Calculated properties

- benitoite (BaTiSi₃O₉): PBE+D3 stiffness matrix element C33 209 GPa, stiffness matrix element C44 54.7 GPa, stiffness matrix element C66 58.5 GPa
- cubic boron arsenide (No. 216): BLYP lattice constant a 4.871 Å; vs expt.: a = 4.777 Å (cubic, 298 K)
- gallium antimonide: r²SCAN-L lattice constant a 6.151 Å; vs expt.: a = 6.12 Å (zincblende, 293 K)
- clinopyroxene calcium magnesium metasilicate: r²SCANh calculated Eg 6.9 eV
- D03 triiron aluminide: rev-vdW-DF2 volume 12 Å3/atom
- CoGa2O4 (Imma): r²SCAN+U, with PBEsol+U's ε∞ ε(0) 11; vs expt.: CoGa2O4 (spinel, Fd-3m): static permittivity 9.2
- LuCd₄O(BO₃)₃ (No. 8), on the r2SCAN structure: r²SCAN0 calculated minimum direct energy gap 4.97 eV
- CeMoO₄Cl (No. 7): BLYP magnetic moment 0.1 μB/atom
- cubic thallium sesquioxide, on the r2SCAN structure: HISS calculated Eg 0.9 eV; vs expt.: band gap 1.4 eV (degenerate n-type)
- Sm₄GaSbS₉ (No. 41): DFT-LDA E_f -1.6 eV per atom
- CaMg₂Bi₂ (No. 164), on the r2SCAN+rVV10 structure: DD-r²SCANH with spin-orbit coupling calculated minimum direct energy gap 0.91 eV
- Tl₂TeBr₆ (No. 128): r²SCAN volume 34 Å3/atom; vs expt.: volume 33.10 Å³/atom (diffraction)
- Rb₃Ti₃O(PO₄)₃(P₂O₇) (No. 29): PBE0 calculated Eg 5.2 eV; vs expt.: band gap 3.54 eV (orthorhombic, UV-Vis diffuse reflectance)
- thallium lead iodide (No. 63), on the r2SCAN+rVV10 structure: HISS calculated minimum direct energy gap 3.01 eV; vs expt.: band gap 2.25 eV (single crystal)
- C15 LaRh₂ (No. 227): r²SCAN+rVV10 magnetic moment 0.0 μB/atom
- europium (No. 229): r²SCAN longitudinal velocity of sound 2.20 km s⁻¹, transverse sound velocity 1.29 km s⁻¹, Debye temperature θD 118 K; vs expt.: Eu (phase not stated): Debye temperature 118 K (from elastic constants, at 0 K)